{"formula": "In2GaPAs2", "sg": "Cm", "xc": "SCAN", "effective mass of electrons [m_e]": 0.03}
{"formula": "ordered CdSe0.5S0.5", "case": "isolated sheet", "xc": "rev-vdW-DF2", "valence band maximum below the vacuum level [eV]": 5.19}
{"formula": "wurtzite CdTe", "sg": "P63mc", "case": "+1.5% uniaxial strain along [1-100], other dimensions held", "xc": "Stillinger-Weber (force field)", "remark": "without LO-TO splitting", "ω_max(Γ) [cm⁻¹]": 168, "measured": "unstrained CdTe (F-43m): highest zone-centre phonon 141 cm⁻¹ (Raman scattering)"}
{"formula": "ordered Ga0.5Al0.5N", "sg": "P-6m2, #187", "xc": "GW (G0W0@PBE)", "computed minimum direct band gap [eV]": 2.957}
{"formula": "BiVS4", "sg": "P-6m2", "case": "no spin", "xc": "PBE+D3(BJ)", "unit-cell parameter a [Å]": 3.459, "lattice parameter c [Å]": 11.27, "mass density [g/cc]": 5.522, "mean nearest-neighbor separation [Å]": 2.559}
{"formula": "GaBNAs", "sg": "Pmm2", "xc": "revTPSS", "remark": "doubtful: it includes the strain energy of another functional's geometry", "E_form [eV per atom]": -0.03}
{"formula": "Cr2FH", "sg": "P-4m2, #115", "case": "pressurized to 3 GPa", "xc": "PBE", "remark": "not the ground state", "N(E) within ~0.2 eV of EF [states/eV per atom]": 1.095, "⟨vF⟩ [10⁵ m/s]": 1.692, "electron spin polarization in an energy window around EF [%]": 65.43, "largest atomic spin magnetic moment [Bohr magnetons]": 1.841}
{"formula": "BIn5N4P2", "sg": "P3m1, #156", "case": "biaxial ε∥ = +1%, (0001) plane", "xc": "PBEsol", "unit-cell parameter a [Å]": 3.581, "lattice parameter c [Å]": 17.94, "mass density [g/cc]": 5.856, "mean nearest-neighbor separation [Å]": 2.081, "d_min(N–first shell) [Å]": 1.541, "first-shell N bond distance (max.) [Å]": 2.196}